First-principles data

1. ordered Sn₀.₅Si₀.₅O₂ (space group P2₁), -1% isotropic strain within the (010) plane: PBEsol calculated direct band gap 2.577 eV
2. ordered Cd₀.₅Hg₀.₅Se (space group P3m1), -4.5% isotropic strain within the (112̄0) plane: PBE+D3 (remark: doubtful: the gap is so narrow that the bands may be crossed or inverted) calculated direct band gap 0.171 eV
3. ordered Sr₀.₅Ca₀.₅O (space group P4/mmm): PBEsol calculated direct band gap 3.199 eV
4. Cs₄As₃Cl₃ (space group Cm): GLLB-SC calculated direct band gap 1.207 eV
5. HfSSe, sheet, in-plane ε_xx = ε_yy = +0.8%: PBEsol calculated direct band gap 1.649 eV
6. ordered WS₁.₅Se₀.₅ (space group P3m1), -1% isotropic strain within the (0001) plane: PBEsol calculated direct band gap 1.583 eV
7. Sc5InAlN7 (space group Cm), -1.6% biaxial strain in the (001) plane: revPBE calculated direct band gap 1.045 eV
8. hexagonal GaN: PBE0 calculated direct band gap 3.508 eV; vs experiment: band gap 3.44 eV (direct)
9. BaC₂ (space group I4/mmm), using the SrC₂ cell parameters: rSCAN calculated direct band gap 1.924 eV
10. In2GaAs3 (space group Imm2), on the lattice of In2GaP3: PBE calculated direct band gap 0.234 eV
11. KScZr₂O₆ (space group Amm2): r²SCAN0 calculated direct band gap 6.668 eV
12. Ca₃PbF₈ (space group Cmmm), +3% isotropic strain within the (001) plane: LDA calculated direct band gap 4.779 eV
13. ordered W₀.₅Mo₀.₅Se₂ (space group P6̄m2), at a pressure of 4.5 GPa: B3LYP calculated direct band gap 2.383 eV; vs experiment: W0.5Mo0.5Se2 (alloy, P63/mmc) at ambient pressure: smallest direct gap 1.6 eV (80 K, reflectance)
14. GeBi₄Te₇ (space group P3̄m1), sheared by +6.75% between the [112̄0] and [11̄00] axes: GLLB-SC calculated direct band gap 0.412 eV; vs experiment: unstrained GeBi4Te7 (layered, alternating Bi2Te3 quintuple and GeBi2Te4 septuple layers, PbBi4Te7 type, P-3m1): band gap 0.17 eV (single crystal, 23 K, ARPES)
15. InSi₂VO₈ (space group I4̄m2): vdW-DF-C09 calculated direct band gap 1.204 eV
16. spinel In2CdSe4 (space group Fd-3m), on the lattice of Lu2CdSe4: BLYP (remark: doubtful: the gap is so narrow that the bands may be crossed or inverted) calculated direct band gap 0.241 eV; vs experiment: unstrained In2CdSe4 (P-42m): smallest direct gap 1.72 eV (photocurrent spectral response in a photoelectrochemical cell)
17. w-BN: rev-vdW-DF2 calculated direct band gap 8.256 eV; vs experiment: BN (hexagonal (h-BN), P63/mmc): smallest direct gap 6.45 eV (film, doped, 300 K, photocurrent excitation spectroscopy)
18. LaLuAl₂O₆ (space group I4̄2m), +1% strain applied along the [110] axis: r²SCAN0+D4 calculated direct band gap 6.493 eV
19. KSbO₃ (space group R3̄): PBE0@PBE calculated direct band gap 5.598 eV
20. cubic SrZrO3 (space group Pm-3m): HSEsol calculated direct band gap 5.215 eV
21. YGa₄AlN₆ (space group P3m1): PBE0@PBE calculated direct band gap 3.541 eV
22. rhombohedral K₂Sn₂O₃ (space group R3̄m): LDA calculated direct band gap 0.764 eV
23. wurtzite BP, -0.5% isotropic strain within the (0001) plane: PBE calculated direct band gap 2.770 eV; vs experiment: BP (F-43m): smallest direct gap 4.25 eV (film, photo- and electroreflectance)
24. Al2PAs (space group P3m1), -2.4% uniaxial strain along [0001]: HSE06@PBE calculated direct band gap 2.525 eV